Simulation summary

| compound | symmetry | system | method | remark | highest Γ-point phonon frequency [cm^-1] | experiment |
|---|---|---|---|---|---|---|
| ordered SnSe₀.₂₅Te₀.₇₅ | P4/mmm, #123 | biaxially strained by -4.5% in the (001) plane, cell otherwise fixed | DFT (PBEsol) | without LO-TO splitting | 138 | - |
| NbWTi₂O₈ | Cm, #8 | - | PET-OMat-S (machine-learned potential) | doubtful: it relaxed to a cell whose proportions differ from the given one's by over 8%; without LO-TO splitting | 701 | - |
| rutile SnO2 | P42/mnm | +3% uniaxial strain along [001], other dimensions held | SevenNet-0 (machine-learned potential) | without LO-TO splitting | 666 | unstrained SnO2 (rutile (cassiterite), P42/mnm): highest zone-centre phonon = 773 cm⁻¹ (Raman) |
| ordered ZnS₀.₅Se₀.₅ | R3m, #160 | - | DFT (PBEsol) | without LO-TO splitting | 301 | - |
| gamma-copper(I) bromide | - | +2% uniaxial deformation along [111] | PBE+D3(BJ) | without LO-TO splitting | 156 | unstrained CuBr (F-43m): highest zone-centre phonon = 135 cm⁻¹ (77 K, inelastic neutron scattering) |
| SnGe3Se4 | Pm | - | DFT-LDA | without LO-TO splitting | 217 | - |
| hexagonal-diamond germanium | P6₃/mmc, #194 | biaxially strained by -2.4% in the (101̄0) plane, cell otherwise fixed | MACE-MPA-0+D3(BJ) (machine-learned potential) | without LO-TO splitting | 307 | unstrained Ge (4-layer polytype, P63/mmc): highest zone-centre phonon = 299 cm⁻¹ (powder, Raman) |
| demicheleite-(Cl) (bismuth sulfochloride) | Pnma, #62 | ε_biax = +3% in the (001) plane | PBE+D3(BJ) | without LO-TO splitting | 289 | - |
| ordered Sn₀.₂₅Ge₀.₁₂₅Si₀.₆₂₅ | Cmm2, #35 | - | GFN1-xTB (tight binding) | without LO-TO splitting | 467 | - |
| magnesium plumbide | Fm3̄m, #225 | -1% uniaxial deformation along [110] | DFT (PBE) | without LO-TO splitting | 230 | - |
| zinc silicon nitride | P3m1, #156 | ε_biax = +1.5% in the (0001) plane | DFT (PBEsol) | without LO-TO splitting | 984 | - |
| chalcopyrite beryllium silicon nitride | - | +1.2% uniaxial deformation along [001] | DFT (PBE) | without LO-TO splitting | 865 | - |
| CsCl-type cobalt aluminide | - | - | DFT (PBEsol) | without LO-TO splitting | 341 | - |
| SrSc₂TiO₆ | Imm2, #44 | - | MACE-MPA-0+D3(BJ) (machine-learned potential) | without LO-TO splitting | 705 | - |
| vacancy-ordered double perovskite cesium tin(IV) iodide | - | - | DFT (r2SCAN) | without LO-TO splitting | 159 | - |
| AuCuFe₂Bi₂ | P4̄m2, #115 | - | MACE-MPA-0 (machine-learned potential) | doubtful: it relaxed to a cell whose proportions differ from the given one's by over 8%; without LO-TO splitting | 187 | - |
| V₆GaPb | Pm3̄, #200 | - | PET-OMat-S (machine-learned potential) | without LO-TO splitting | 231 | - |
| SnSSe | - | 2D slab, in-plane εxx = εyy = -1.2% | rev-vdW-DF2 | without LO-TO splitting | 318 | - |
| ordered InAs₀.₄Sb₀.₆ | R3m, #160 | - | PET-OMAD-S (machine-learned potential) | without LO-TO splitting | 207 | - |
| LaAs2FeO6 | R3m | - | PET-OMat-S (machine-learned potential) | without LO-TO splitting | 741 | - |
| Mn₃RhN | Pm3̄m, #221 | pressure: 12 GPa | DFT-LDA | without LO-TO splitting | 669 | - |
| cubic boron antimonide | - | - | DFT (PBE) | without LO-TO splitting | 586 | - |
| yttrium phosphide | Fm3̄m, #225 | - | SevenNet-l3i5 (machine-learned potential) | without LO-TO splitting | 218 | - |
| C40 chromium disilicide | - | - | DFT (PBE) | without LO-TO splitting | 466 | highest zone-centre phonon = 456 cm⁻¹ (single crystal, 295 K, circularly polarised Raman) |
| TiSiC₂ | P3m1, #156 | - | DFT (PBEsol) | without LO-TO splitting | 804 | - |
| GeZrN₂ | P4/mmm, #123 | - | PET-OMat-S (machine-learned potential) | without LO-TO splitting | 425 | - |
| ordered AlTe₀.₅Se₀.₅ | P6̄m2, #187 | - | PET-OMAD-S+D3(BJ) (machine-learned potential) | without LO-TO splitting | 445 | - |
| Ga₆Al₂PAs₇ | P3m1, #156 | - | MACE-MPA-0 (machine-learned potential) | without LO-TO splitting | 392 | - |
| AgCuCl₂ | R3̄m, #166 | - | PET-MAD-S 1.6 (machine-learned potential) | without LO-TO splitting | 223 | - |
| AgAlO2 | P63/mmc | +1.5% biaxial strain in the (0001) plane, other dimensions held | DFT (PBEsol) | without LO-TO splitting | 759 | unstrained AgAlO2 (3-layer polytype, R-3m): highest zone-centre phonon = 711 cm⁻¹ (powder, Raman) |
| BaAl₂NbO₆ | R32, #155 | - | MACE-MPA-0 (machine-learned potential) | without LO-TO splitting | 768 | - |
| NaAg₄Br₅ | C2/m, #12 | - | GFN1-xTB (tight binding) | without LO-TO splitting | 164 | - |